Calculated properties

Q: What does HSE06 hybrid DFT give for CuSn2 (Pnnm, #58)?
A: The electronic density of states near the Fermi level (within about 0.2 eV) is 0.304 states/eV per atom.

Q: What does r2SCAN meta-GGA give for Zr3N2 (R-3m, #166) (P = 1.5 GPa)?
A: The lattice parameter a is 3.256 Å, the cell length c is 23.60 Å, the theoretical density is 6.936 g/cm³, the average distance from each atom to its closest neighbor is 2.292 Å, the minimum distance from Zr to its nearest neighbors is 2.286 Å and the longest Zr bond length in the first coordination shell is 2.300 Å.

Task: estimate the DFT (PBEsol) result for CuS (P63mc, #186).
Answer: V/N 16.8 Å3/atom
Experimentally, CuS (P63/mmc) has a volume of 16.82 Å³/atom (55 K, diffraction).

Task: estimate the DFT (PBEsol) result for BaPtSeO6 (P312, #149) (remark: without LO-TO splitting).
Answer: top zone-centre optical mode 685 cm⁻¹

Q: What does MACE-MPA-0 (machine-learned potential) give for bridgmanite (MgSiO3) (remark: without LO-TO splitting)?
A: The top zone-centre optical mode is 825 cm⁻¹.
Experiment gives MgSiO3 (R-3) a highest zone-centre phonon of 802 cm⁻¹ (powder, 293 K, Raman spectroscopy).

Task: estimate the r2SCAN+D3(BJ) result for WMo3Se8 (P-6m2) (+1.5% uniaxial strain along [11-20]).
Answer: average transverse strain -0.300 %

Task: estimate the rVV10 result for CaGeSi (Imma).
Answer: electronic density of states near the Fermi level (within about 0.2 eV) 0.375 states/eV per atom

Task: estimate the r2SCAN meta-GGA result for AlB2N3 (P3m1, #156) (+0.5% [11-20] uniaxial strain).
Answer: energy difference ΔE with respect to the unstrained lattice 0.239 meV atom⁻¹ and axial stress under uniaxial loading (tensile positive) 2.478 GPa

Q: What does r2SCAN+D3(BJ) give for CdI2-type MgCl2?
A: The lattice parameter a is 3.607 Å, the cell length c is 5.797 Å, the theoretical density is 2.420 g/cm³ and the average distance from each atom to its closest neighbor is 2.490 Å.
Experiment gives it a = 3.641, c = 5.927 Å (diffraction). Experiment gives MgCl2 (rhombohedral, R-3m) a density of 2.32 g/cm³.

Task: estimate the PET-MAD-S 1.6 (machine-learned potential) result for Sc2Pd2AgAu (Amm2, #38).
Answer: formation energy per atom -0.75 eV/atom

Task: estimate the DFT-LDA result for ScZnPO (R-3m, #166).
Answer: formation energy per atom -1.92 eV/atom

Q: What does r2SCAN meta-GGA give for tetragonal SrRuO3 (I4/mcm, #140) (+1% [001] uniaxial strain)?
A: The lattice parameter a is 5.498 Å, the cell length c is 8.056 Å, the theoretical density is 6.455 g/cm³, the average distance from each atom to its closest neighbor is 2.101 Å, the minimum distance from O to its nearest neighbors is 1.977 Å and the longest O bond length in the first coordination shell is 2.014 Å.
Measurements on unstrained SrRuO3 (orthorhombic, Pnma) find a density of 6.484 g/cm³.

Task: estimate the HSE06 hybrid DFT result for Ga4NP2Sb (P3m1, #156) (-2% [1-100] uniaxial strain).
Answer: V/N 19.7 Å3/atom

Task: estimate the HSE06 hybrid DFT result for WTi2VC4 (R3m, #160).
Answer: electronic density of states near the Fermi level (within about 0.2 eV) 0.322 states/eV per atom

Task: estimate the OFR2 result for Ca2TaNO3 (Cmcm, #63) (cell parameters taken from Sr2TaNO3).
Answer: calculated E_g (direct) 0.959 eV

Q: What does rev-vdW-DF2 give for infinite-layer CaCuO2 (remark: without LO-TO splitting)?
A: The top zone-centre optical mode is 592 cm⁻¹.
Measurements on CaCuO2 (infinite-layer, P4/mmm) find a highest zone-centre phonon of 573 cm⁻¹ (film, 300 K, infrared reflectivity).